Calculated properties

ZnIn4Sb4S [R3m]
functional: PBEsol
lowest optical phonon at the zone centre (negative if imaginary): 20.34 cm⁻¹

monoclinic MgPb2SnS4 [C2/m], at 3 GPa
functional: HSE06
lowest optical phonon at the zone centre (negative if imaginary): 54.19 cm⁻¹

TiSSe [Pmn21]
functional: rVV10
lowest optical phonon at the zone centre (negative if imaginary): -36.90 cm⁻¹

tetragonal Bi2OS2 [P4/nmm], +3% biaxial strain in the (001) plane
functional: HSE06+D3
lowest optical phonon at the zone centre (negative if imaginary): -104.3 cm⁻¹

BaSr2Zn [P4/mmm]
functional: PBEsol
lowest optical phonon at the zone centre (negative if imaginary): 36.92 cm⁻¹

4H-tin disulfide, +1% biaxial strain in the (0001) plane
functional: r2SCAN+D3(BJ)
lowest optical phonon at the zone centre (negative if imaginary): 27.11 cm⁻¹
mean lattice thermal conductivity at 300 K: 9.790 W/(m K)
lattice thermal conductivity across the c axis at 300 K: 13.68 W/(m K)
lattice thermal conductivity along the c axis at 300 K: 2.016 W/(m K)
mean lattice thermal conductivity at 300 K with a single isotope of each element: 9.989 W/(m K)
measured: SnS2 (P-3m1): thermal conductivity = 3.45 W/(m K) (nanostructure, 16 nm, in the basal plane, 295 K, microfabricated thermoelectric measurement platform)

tetragonal HfNi2Si2 [I4/mmm], at 15 GPa
functional: HSE06
lowest optical phonon at the zone centre (negative if imaginary): 165.3 cm⁻¹

tetragonal ordered In0.25Ga0.25Al0.5Sb [P-4m2]
functional: r2SCAN
lowest optical phonon at the zone centre (negative if imaginary): 44.61 cm⁻¹
mean lattice thermal conductivity at 300 K: 19.76 W/(m K)
lattice thermal conductivity across the c axis at 300 K: 21.72 W/(m K)
mean lattice thermal conductivity at 300 K with a single isotope of each element: 20.00 W/(m K)

Sc2AgAl [P4/mmm]
functional: HSE06
lowest optical phonon at the zone centre (negative if imaginary): 115.3 cm⁻¹

Ta3Li2 [I4/mmm]
functional: PET-OMat-S (machine-learned potential)
lowest optical phonon at the zone centre (negative if imaginary): 81.74 cm⁻¹

PdNi2Al [P4/mmm], -1% uniaxial strain along [001]
functional: PBEsol
lowest optical phonon at the zone centre (negative if imaginary): 154.4 cm⁻¹

rhombohedral Fe7Co [R-3m]
functional: EAM (force field)
lowest optical phonon at the zone centre (negative if imaginary): 139.8 cm⁻¹

Cu5Au [C2/m], on the lattice of Cu5In
functional: PET-MAD-S 1.6 (machine-learned potential)
lowest optical phonon at the zone centre (negative if imaginary): 85.66 cm⁻¹

tetragonal AlB4N5 [I-4m2], +2% uniaxial strain along [110]
functional: PBEsol
lowest optical phonon at the zone centre (negative if imaginary): 242.1 cm⁻¹
mean lattice thermal conductivity at 300 K: 230.3 W/(m K)
lattice thermal conductivity across the c axis at 300 K: 283.6 W/(m K)
mean lattice thermal conductivity at 300 K with a single isotope of each element: 266.6 W/(m K)

CaWF6 [P312], on the lattice of SrWF6
functional: PET-MAD-S 1.6 (machine-learned potential)
lowest optical phonon at the zone centre (negative if imaginary): 84.05 cm⁻¹

monoclinic MgRuSn2O6 [C2/m]
functional: MACE-MPA-0 (machine-learned potential)
lowest optical phonon at the zone centre (negative if imaginary): -135.0 cm⁻¹

L12 Ni3Fe, -1% uniaxial strain along [110]
functional: PBEsol
lowest optical phonon at the zone centre (negative if imaginary): 208.8 cm⁻¹

rhombohedral Li4SrSb2 [R-3m], +1.5% shear strain between [1-100] and [0001]
functional: PBEsol
lowest optical phonon at the zone centre (negative if imaginary): 64.94 cm⁻¹

cubic AlScIrPt [F-43m]
functional: PET-MAD-S 1.6 (machine-learned potential)
lowest optical phonon at the zone centre (negative if imaginary): 99.70 cm⁻¹

tetragonal Mg3Pt2Au [P4/mmm], +1.5% biaxial strain in the (110) plane
functional: PBEsol
lowest optical phonon at the zone centre (negative if imaginary): 55.54 cm⁻¹

trigonal Ti6N [P-31m]
functional: GFN1-xTB (tight binding)
lowest optical phonon at the zone centre (negative if imaginary): 162.7 cm⁻¹

orthorhombic PdNi2AgSn2 [Cmmm], +1.6% biaxial strain in the (100) plane
functional: r2SCAN
lowest optical phonon at the zone centre (negative if imaginary): 30.96 cm⁻¹

arsenopyrite-type RuSbTe
functional: r2SCAN
lowest optical phonon at the zone centre (negative if imaginary): 82.56 cm⁻¹
mean lattice thermal conductivity at 300 K: 17.64 W/(m K)
mean lattice thermal conductivity at 300 K with a single isotope of each element: 18.85 W/(m K)

GeSi5C2 [Pmm2]
functional: PET-MAD-S 1.6 (machine-learned potential)
lowest optical phonon at the zone centre (negative if imaginary): 110.2 cm⁻¹

monoclinic SO3 (sulfur trioxide) [P21/c]
functional: rVV10
lowest optical phonon at the zone centre (negative if imaginary): 47.19 cm⁻¹

rhombohedral ordered PbSnS1.5Se0.5 [R-3m]
functional: PBEsol
lowest optical phonon at the zone centre (negative if imaginary): 39.54 cm⁻¹

trigonal ordered Ba0.5Ca0.5Si2 [P-3m1]
functional: PET-OMat-S (machine-learned potential)
lowest optical phonon at the zone centre (negative if imaginary): 100.8 cm⁻¹

BaMgZnAl [F-43m], at 1.5 GPa
functional: HISS+SOC
lowest optical phonon at the zone centre (negative if imaginary): 96.75 cm⁻¹

monoclinic Na2YBiO4 [P2/m]
functional: rev-vdW-DF2
lowest optical phonon at the zone centre (negative if imaginary): 73.11 cm⁻¹

cubic VCoSi [F-43m]
functional: PET-OMat-S (machine-learned potential)
lowest optical phonon at the zone centre (negative if imaginary): 295.3 cm⁻¹
mean lattice thermal conductivity at 300 K: 44.61 W/(m K)
mean lattice thermal conductivity at 300 K with a single isotope of each element: 45.12 W/(m K)

trigonal InAlBP3 [P3m1]
functional: PBEsol
lowest optical phonon at the zone centre (negative if imaginary): 59.46 cm⁻¹

rhombohedral ordered Mg0.5Cd0.5O [R3m]
functional: MACE-MPA-0 (machine-learned potential)
lowest optical phonon at the zone centre (negative if imaginary): 89.95 cm⁻¹